We ran r2SCAN+rVV10 on TaSe2 (P63/mmc) (remark: doubtful: it includes the strain energy of another functional's geometry) and found that its formation energy is -0.91 eV/atom. When Ca1 O5 Pb1 Se1 Ti2 (Amm2) is calculated with r²SCAN, the volume is 15.5 Å³/atom. When Au2 O3 (Fdd2) is calculated with GGA-PBEsol, the volume is 13.1 Å³/atom. As measured, it has a volume of 12.95 Å³/atom (diffraction). When Al3 Lu1 O6 (R3) is calculated with r²SCAN, the electron effective mass is 0.42 m_e. When Al2 Ca1 Hf1 O6 (Imm2) (+2.4% [100] uniaxial strain) is calculated with GW (G0W0@PBEsol), the theoretical smallest direct gap is 6.225 eV. We ran GGA-PBEsol on Ba1 F1 N1 Sr1 (R3m) and found that its theoretical band gap is 1.48 eV. When Ba2SrTi3O9 (Cm) (-1% biaxial strain in the (001) plane) is calculated with PBE+U (remark: doubtful), the theoretical band gap is 2.06 eV. When NiCr2P2O10 (P21/c) is calculated with r²SCAN, the largest spin moment on one atom is 2.280 μB. We ran GGA-PBE on As1 Ga1 Ni2 (Pmn2₁) (+1% [010] uniaxial strain) and found that its density of states within about 0.2 eV of the Fermi level is 0.389 states/eV per atom, its energy relative to the unstrained cell is 0.400 meV/atom and its uniaxial stress, positive in tension is 0.955 GPa. When Al1 Ga2 Sb3 (Imm2) (pressurized to 6 GPa) is calculated with GGA-PBE, the lattice constant a is 4.267 Å, the lattice constant b is 12.76 Å, the lattice constant c is 5.992 Å, the density is 5.414 g/cm³, the mean distance to the nearest neighbour is 2.600 Å and the shortest distance from Ga to its first shell of neighbours is 2.598 Å. When Nb1 S5 Ta1 (P2/m) is calculated with GGA-PBEsol, the formation energy is -0.65 eV/atom. When orthorhombic ZnSnN₂ (Pna2₁) is calculated with PW91 (remark: doubtful: the gap is so narrow that the bands may be crossed or inverted), the theoretical band gap is 0.11 eV. We ran GGA-PBEsol on O6 Pb2 Sn1 Ti1 (Fm-3m) and found that its volume is 12.8 Å³/atom. We ran LDA on Al1 Ga3 N4 (Cm) (biaxial ε∥ = +1%, (100) plane) and found that its volume is 11.1 Å³/atom. When Pb2NbZrO6 (P4/mmm) (-1% biaxial strain in the (001) plane) is calculated with CHGNet 0.3.0 (machine-learned potential), the volume is 14.2 Å³/atom. We ran GGA-PBE on TaCo3 (R-3m) (+3% uniaxial strain along [0001]) and found that its volume is 12.2 Å³/atom. Experimentally, unstrained TaCo3 (R-3m) has a volume of 12.21 Å³/atom (diffraction). We ran GGA-PBE on Ag1 Au1 Li2 O4 Pd2 (Pmm2) (biaxial ε∥ = +2%, (100) plane) and found that its longest distance from Ag to its first shell of neighbours is 2.289 Å and its strain normal to the (100) plane is -1.109 %. When Ge1 N2 Zn1 (P-6m2) is calculated with PBE+D3(BJ), the lattice constant a is 3.251 Å, the lattice constant c is 5.639 Å, the density is 5.341 g/cm³, the mean distance to the nearest neighbour is 1.877 Å, the shortest distance from Zn to its first shell of neighbours is 1.877 Å and the longest distance from Zn to its first shell of neighbours is 1.877 Å. We ran GGA-PBEsol on InLiO (P4/mmm) (+3% biaxial strain in the (110) plane) and found that its lattice constant a is 2.979 Å, its lattice constant c is 4.595 Å, its density is 5.622 g/cm³, its mean distance to the nearest neighbour is 2.125 Å, its shortest distance from In to its first shell of neighbours is 2.298 Å and its longest distance from In to its first shell of neighbours is 2.298 Å. We ran LDA on Cr2Cl5 (C2/c) and found that its magnetic moment is 1.00 μB/atom. We ran LDA on Sn4S5Se3 (R3m) (-1.6% biaxial strain in the (0001) plane) and found that its energy relative to the unstrained cell is 4.217 meV/atom and its mean in-plane stress, positive in tension is -1.788 GPa. We ran GGA-PBEsol on Nb2 Ni1 Si8 Ti5 (Pm) (biaxial ε∥ = +1%, (001) plane) and found that its volume is 14.6 Å³/atom. We ran SevenNet-l3i5+D3(BJ) (machine-learned potential) on Al1 Cu2 Ga1 O4 (P-3m1) (remark: without LO-TO splitting) and found that its highest zone-center phonon is 783 cm-1. When Ge7 Ni7 Pt1 Si1 (Cm) is calculated with r²SCAN, the formation energy is -0.31 eV/atom.